Simulation summary

Task: estimate the PBE result for NaSi2N3 [Cmc2_1].
Answer: computed E_g^dir 4.435 eV

Q: What does LDA (VWN) give for the (110) surface of FeCu [P4/mmm] (7.0 Å film)?
A: The net magnetic moment μ is 1.34 μB/atom.

Task: estimate the PBE result for the (001) surface of CaF2 [Pnma] (7.0 Å film).
Answer: CBM depth below vacuum 1.17 eV

Task: estimate the PBEsol result for the (100) surface of AlGaN2 [Pca21] (13.7 Å film).
Answer: CBM depth below vacuum 3.68 eV

Q: What does HSE06 give for Ge5C3 [P-43m]?
A: The computed E_gap is 0.00 eV.

Task: estimate the PBE result for Al3SbAs2 [Cmc2_1].
Answer: formation energy referenced to the P63mc phases of AlSb and AlAs 12.98 meV atom⁻¹ and harmonic average of the effective mass of holes over crystal directions 0.267 mₑ

Task: estimate the RPBE result for the neutral La self-interstitial in hexagonal La2O3 [P-3m1] (O-rich environment, 30 atoms per supercell) (remark: doubtful: it includes the strain energy of another functional's geometry).
Answer: formation energy 14.37 eV

When bulk AgInTe2 (I-42d) is measured, the band gap is 0.96 eV.
Task: estimate the HSE06@PBE result for the (110) surface of AgInTe2 [I-42d] (9.0 Å film).
Answer: computed E_gap 1.80 eV

Q: What does rev-vdW-DF2 give for a two-dimensional structure of CrPS4 [C2/m] (1L nanosheet)?
A: The CBM depth below vacuum is 5.18 eV.

Q: What does LDA give for LiMgPdSn-type RuFeCoSi?
A: The volume per atom is 11.4 A^3/atom.

Q: What does PET-OMAD-S (machine-learned potential) give for the (11-20) face of CdHgSSe [R3m] (8.6 Å slab)?
A: The surface energy γ is 0.26 J/m2.

Task: estimate the SevenNet-0 (machine-learned potential) result for the (100) face of Zr2CN [P4/nmm] (4.9 Å slab).
Answer: surface energy γ 2.73 J/m2